1. ZrPtPd2Ge2 [P2/m]: PBE lattice parameter a 6.235 angstrom, lattice constant b 4.041 angstrom, cell length c 8.470 angstrom, ρ 10.64 g/cm^3, mean nearest-neighbour (NN) spacing 2.644 angstrom, ∠(a, c) of the conventional cell 109.6 degrees
2. BaBi3 [Pm-3m]: PBEsol lattice parameter a 5.058 angstrom, ρ 9.807 g/cm^3, mean nearest-neighbour (NN) spacing 3.577 angstrom
3. HfZrO4 [Cmmm], [100] axis strained uniaxially by +1%: PBEsol lattice parameter a 6.896 angstrom, lattice constant b 6.846 angstrom, cell length c 3.209 angstrom, ρ 7.315 g/cm^3, mean nearest-neighbour (NN) spacing 2.087 angstrom, shortest Hf nearest-neighbour distance 2.079 angstrom
4. ottemannite Sn2S3 [Pnma], +2% biaxial strain in the (010) plane: rVV10 lattice parameter a 9.208 angstrom, lattice constant b 3.825 angstrom, cell length c 14.35 angstrom, ρ 4.385 g/cm^3, mean nearest-neighbour (NN) spacing 2.615 angstrom, shortest Sn nearest-neighbour distance 2.565 angstrom [expt.: Sn2S3 (Pnma): a = 8.864, b = 3.747, c = 14.02 Å (diffraction, on the paper's own axes); unstrained Sn2S3 (ottemannite, Pnma): density = 4.806 g/cm³ (calculated from X-ray cell)]
5. MgCd3Zn4O8 [P3m1], +0.5% uniaxial strain along [0001]: PBE lattice parameter a 3.391 angstrom, cell length c 22.55 angstrom, ρ 5.554 g/cm^3, mean nearest-neighbour (NN) spacing 2.031 angstrom, shortest Cd nearest-neighbour distance 2.182 angstrom, longest Cd–neighbour distance in the first coordination sphere 2.242 angstrom
6. MgZnAl4O8 [Cm], +1.5% equibiaxial strain in (001): r2SCAN lattice parameter a 17.18 angstrom, lattice constant b 3.105 angstrom, cell length c 5.213 angstrom, ρ 3.915 g/cm^3, mean nearest-neighbour (NN) spacing 1.893 angstrom, shortest Al nearest-neighbour distance 1.762 angstrom
7. Zn2SeTe [P3m1], +1.5% equibiaxial strain in (11-20): PBE lattice parameter a 4.248 angstrom, cell length c 7.019 angstrom, ρ 5.172 g/cm^3, mean nearest-neighbour (NN) spacing 2.552 angstrom, shortest Te nearest-neighbour distance 2.638 angstrom, longest Te–neighbour distance in the first coordination sphere 2.705 angstrom
8. Pd2AuIn [Fm-3m]: PBE lattice parameter a 6.503 angstrom, ρ 12.67 g/cm^3, mean nearest-neighbour (NN) spacing 2.816 angstrom
9. AlGa5P6 [Cm]: PBE lattice parameter a 6.740 angstrom, lattice constant b 11.67 angstrom, cell length c 6.741 angstrom, ρ 3.729 g/cm^3, mean nearest-neighbour (NN) spacing 2.381 angstrom, ∠(a, c) of the conventional cell 109.5 degrees
10. NdCoGa3 [Pm-3m]: PBE lattice parameter a 6.449 angstrom
11. wurtzite AlN [P63mc], +1% biaxial strain in the (0001) plane: PBEsol lattice parameter a 3.145 angstrom, cell length c 4.953 angstrom, ρ 3.209 g/cm^3, mean nearest-neighbour (NN) spacing 1.903 angstrom, shortest Al nearest-neighbour distance 1.903 angstrom, longest Al–neighbour distance in the first coordination sphere 1.907 angstrom [expt.: unstrained AlN (P63mc): density = 3.255 g/cm³; unstrained AlN (wurtzite, P63mc): a = 3.112, c = 4.982 Å]
12. WMoTe4 [P21/m], [010] axis strained uniaxially by -3.6%: r2SCAN+D3(BJ) lattice parameter a 6.361 angstrom, lattice constant b 3.373 angstrom, cell length c 14.42 angstrom, ρ 8.507 g/cm^3, mean nearest-neighbour (NN) spacing 2.727 angstrom, shortest Mo nearest-neighbour distance 2.684 angstrom
13. Sc2Mn21C6 [Fm-3m]: PBE lattice parameter a 10.56 angstrom
14. Tb2FeB2 [Cmc21]: PBE lattice parameter a 3.529 angstrom, lattice constant b 13.62 angstrom, cell length c 6.828 angstrom
15. ZnSnO3 [R32], -1% equibiaxial strain in (0001): PBEsol lattice parameter a 5.225 angstrom, cell length c 14.35 angstrom, ρ 6.814 g/cm^3, mean nearest-neighbour (NN) spacing 2.024 angstrom, shortest Sn nearest-neighbour distance 2.035 angstrom, longest Sn–neighbour distance in the first coordination sphere 2.137 angstrom
16. InAl3AsBi3 [Cm], +2.4% biaxial strain in the (001) plane: r2SCAN lattice parameter a 15.05 angstrom, lattice constant b 4.546 angstrom, cell length c 7.586 angstrom, ρ 5.859 g/cm^3, mean nearest-neighbour (NN) spacing 2.667 angstrom, shortest Al nearest-neighbour distance 2.516 angstrom
17. CuPbVF7 [C2]: PBE+U lattice parameter a 10.87 angstrom, lattice constant b 10.20 angstrom, cell length c 5.722 angstrom, ∠(a, c) of the conventional cell 118.5 degrees
18. TaMo3S6Se2 [Pm], -1% equibiaxial strain in (001): PBE+D3(BJ) lattice parameter a 5.518 angstrom, lattice constant b 3.188 angstrom, cell length c 12.24 angstrom, ρ 6.316 g/cm^3, mean nearest-neighbour (NN) spacing 2.426 angstrom, shortest S nearest-neighbour distance 2.397 angstrom
19. Ga4AsSb3 [Amm2], -0.5% uniaxial strain along [010]: PBE lattice parameter a 4.319 angstrom, lattice constant b 8.592 angstrom, cell length c 12.22 angstrom, ρ 5.268 g/cm^3, mean nearest-neighbour (NN) spacing 2.593 angstrom, shortest As nearest-neighbour distance 2.534 angstrom
20. Sc4GeTe7 [P-3m1]: r2SCAN+rVV10 lattice parameter a 4.147 angstrom, cell length c 23.86 angstrom, ρ 5.354 g/cm^3, mean nearest-neighbour (NN) spacing 2.886 angstrom
21. Cs3RbCl4 [Cmmm], -1% equibiaxial strain in (001): PBE lattice parameter a 8.236 angstrom, lattice constant b 16.46 angstrom, cell length c 4.171 angstrom, ρ 3.676 g/cm^3, mean nearest-neighbour (NN) spacing 3.546 angstrom, shortest Rb nearest-neighbour distance 3.526 angstrom
22. SnSi6C7 [I-4m2], -2% equibiaxial strain in (001): PBE lattice parameter a 3.098 angstrom, cell length c 31.90 angstrom, ρ 4.027 g/cm^3, mean nearest-neighbour (NN) spacing 1.906 angstrom, shortest C nearest-neighbour distance 1.873 angstrom, longest C–neighbour distance in the first coordination sphere 2.119 angstrom
23. Sm5Rh7CoSn15 [Pm]: PBE lattice parameter a 7.307 angstrom, lattice constant b 4.466 angstrom, cell length c 18.64 angstrom, ∠(a, c) of the conventional cell 90.00 degrees
24. grattarolaite (Fe3PO7) [R3m]: PBE (remark: not the ground state) lattice parameter a 8.182 angstrom, cell length c 7.009 angstrom, ρ 3.807 g/cm^3, mean nearest-neighbour (NN) spacing 1.764 angstrom, shortest P nearest-neighbour distance 1.549 angstrom, longest P–neighbour distance in the first coordination sphere 1.590 angstrom [expt.: a = 8.006, c = 6.863 Å (diffraction), density = 4.06 g/cm³ (single crystal, 298 K, X-ray diffraction)]